Simulation summary

Hf10CoBi4Sb [#97] / DFT (PBE) / volume: 21.9 Å³ per atom
zinc-blende InP [F-43m], -0.5% biaxial strain in the (001) plane / Vashishta (force field) / volume: 25.2 Å³ per atom [observed: unstrained InP (F-43m): volume = 25.41 Å³/atom (diffraction)]
MgNi2P [#62] / DFT (PBEsol) / volume: 12.4 Å³ per atom
W2Mo2Se3Te5 [#6] / PBE+D3(BJ) / volume: 22.7 Å³ per atom
Mn2PCl [#156], spins alternating (0001) planes / DFT (PBEsol) (remark: doubtful) / volume: 14.8 Å³ per atom
Sn2GePb [#25] / PET-MAD-S 1.6 (machine-learned potential) / volume: 33.9 Å³ per atom
indium monosulfide (InS) [#225] / DFT (PBEsol) / volume: 21.8 Å³ per atom [observed: InS (Pnnm): volume = 23.29 Å³/atom (diffraction)]
wurtzite gallium arsenide [#186] / DFT (LDA) / volume: 22.0 Å³ per atom [observed: GaAs (F-43m): volume = 22.59 Å³/atom (diffraction)]